formula; space group; system; functional; remark; result; measured
Mg3 S2 Se2 Zn1; I4/mmm, #139; +2.25% axial strain in the [100] direction; DFT-PBE; -; volume 19 Å^3/atom; -
Mo1 Se6 Sn2; C2/m, #12; -; rev-vdW-DF2; -; "DOS within ~0.2 eV of EF 0.551 states/eV per atom; spin polarization around the Fermi energy 17.75 %; maximum atom-resolved spin moment 0.384 Bohr magnetons"; -
F4 Pb1 Sr1; R-3m, #166; -1% biaxial strain parallel to (0001); DFT-PBE; -; volume 17 Å^3/atom; -
LuYO3; P3m1; -; DFT-PBEsol; -; "lowest zone-center optical phonon frequency (negative if imaginary) 122.8 cm⁻¹; average high-frequency dielectric constant 4.440; orientationally averaged refractive index in the long-wavelength limit 2.107; linear birefringence (e-ray index minus o-ray index) -0.036"; -
germanium carbide; R-3m, #166; -; DFT (LDA); without LO-TO splitting; highest-frequency Γ mode without LO–TO splitting 971 cm⁻¹; -
L21 Co2MnGa; -; under 8 GPa; DFT-PBE; -; magnetic moment per atom 1.0 μ_B/atom; Co2MnGa (L2_1 full Heusler, Fm-3m) at ambient pressure: saturation moment per atom 0.975 μB (single crystal, 50 K, vibrating sample magnetometry)
L21 CrCo2Al; -; (001)-plane biaxial strain: +2.4%, cell clamped out of plane; DFT-PBEsol; -; "DOS within ~0.2 eV of EF 1.005 states/eV per atom; average vF 1.218 10⁵ m/s; spin polarization around the Fermi energy 98.69 %; maximum atom-resolved spin moment 1.539 Bohr magnetons; mean biaxial stress (tension positive) 10.16 GPa"; -
Pt1 Y1 Zn1; I4mm, #107; -; DFT-PBE; -; "DOS within ~0.2 eV of EF 0.446 states/eV per atom; average vF 5.234 10⁵ m/s"; -
antiperovskite Cr3GaN; Pm-3m, #221; -; DFT-PBEsol; -; B0 262 GPa; -
C2 Si1 Sn1; P63mc, #186; -0.5% axial strain in the [0001] direction; DFT-PBE; -; "strain energy per atom 0.405 meV/atom; uniaxial stress (+ tensile, − compressive) -1.924 GPa"; -
Pb2 Pd1; I4/mcm, #140; -; DFT (LDA); -; DOS within ~0.2 eV of EF 0.508 states/eV per atom; -
Co1 Cu2 Ni2; R3m, #160; -0.5% biaxial strain parallel to (0001); DFT-PBEsol; -; "a-axis lattice constant 2.455 Å; c-axis length 30.60 Å; volumetric mass density 9.469 g/cc; mean nearest-neighbour (NN) spacing 2.439 Å; shortest Cu nearest-neighbour distance 2.455 Å; distance from copper to the furthest atom in its first coordination sphere 2.520 Å"; -
chromous bromide; P-1, #2; -; TASK; -; magnetic moment per atom 0.0 μ_B/atom; -
Pb2TiSnO6; R3m; on the lattice of Pb2ZrSnO6; DFT-PBE; -; theoretical direct band gap 2.233 eV; -
Mg1 Se2 Zn1; P3m1, #156; +2.25% axial strain in the [11-20] direction; DFT-r2SCAN; without LO-TO splitting; highest-frequency Γ mode without LO–TO splitting 294 cm⁻¹; -
cubic hafnium dioxide; -; -; DFT (LDA); -; volume 10 Å^3/atom; volume 11.15 Å³/atom (diffraction)
Al1 B1 In1 N3; P21, #4; -; revTPSS; -; theoretical band gap 2.3 eV; -
CuGaSiO4; Cc; -1.5% biaxial strain in the (001) plane; optB88-vdW; -; harmonic average of the effective mass of holes over crystal directions 4.285 m_e; -
SrHfO3; Amm2; -; SCAN; -; theoretical band gap 4.3 eV; SrHfO3 (cubic perovskite, Pm-3m): band gap 6.1 eV
WMoS2Se2; P-6m2; +3% biaxial strain in the (0001) plane; PBE+D3(BJ); -; "a-axis lattice constant 3.309 Å; c-axis length 12.27 Å; volumetric mass density 7.162 g/cc; mean nearest-neighbour (NN) spacing 2.489 Å; shortest S nearest-neighbour distance 2.439 Å; distance from sulfur to the furthest atom in its first coordination sphere 2.439 Å"; -
C2 Hf1 Si1; P3m1, #156; +3% biaxial strain parallel to (0001); PW91; -; theoretical band gap 0.8 eV; -
Hf1 Mo1 N3 Ti1; Imm2, #44; -; SevenNet-0 (machine-learned potential); without LO-TO splitting; highest-frequency Γ mode without LO–TO splitting 473 cm⁻¹; -
Cu1 In2 O4; Fd-3m, #227; -; DFT-PBE; -; lowest zone-center optical phonon frequency (negative if imaginary) 73.47 cm⁻¹; -
Ca2 Ga1 O6 V1; P21/c, #14; -; DFT-PBE; -; "volumetric mass density 4.409 g/cc; mean nearest-neighbour (NN) spacing 1.978 Å; a-axis lattice constant 7.711 Å; unit-cell edge length b 5.338 Å; c-axis length 5.431 Å; angle between the a and c axes of the conventional cell 90.03 degrees"; -
Pb2 S1 Te1; R3m, #160; -; HSEsol; -; theoretical band gap 1.0 eV; -
AgCo; R-3m; on the lattice of RhCo; DFT-PBEsol; -; magnetic moment per atom 0.8 μ_B/atom; -
rock-salt lead sulphide; -; +2.4% axial strain in the [001] direction; rev-vdW-DF2; -; harmonic average of the effective mass of holes over crystal directions 0.142 m_e; unstrained PbS (halite, Fm-3m): hole mass 0.1 m_e (density-of-states)
Li1 O2 V1; R-3m, #166; under uniaxial strain of -3% in the [0001] direction, other dimensions fixed; DFT-PBEsol; -; "mean nearest-neighbour (NN) spacing 1.992 Å; shortest V nearest-neighbour distance 1.984 Å; distance from vanadium to the furthest atom in its first coordination sphere 1.984 Å"; -
Cd4 S1 Se2 Te1; Cm, #8; -2% axial strain in the [010] direction; PET-MAD-S 1.6 (machine-learned potential); -; "strain energy per atom 1.603 meV/atom; uniaxial stress (+ tensile, − compressive) -0.871 GPa"; -
MoWS4; -; sheet, +4.5% uniaxial strain in its plane, at right angles to a shortest lattice vector, other dimensions held; LAK; -; theoretical band gap 1.4 eV; -
Al2 In1 N4 Sc1; I-4, #82; under uniaxial strain of +2.4% in the [001] direction, other dimensions fixed; DFT-PBEsol; without LO-TO splitting; highest-frequency Γ mode without LO–TO splitting 651 cm⁻¹; -
Fe1 Mn2 Pd3; Cmmm, #65; -; DFT-PBEsol; -; "DOS within ~0.2 eV of EF 0.921 states/eV per atom; spin polarization around the Fermi energy -63.97 %; maximum atom-resolved spin moment 3.673 Bohr magnetons"; -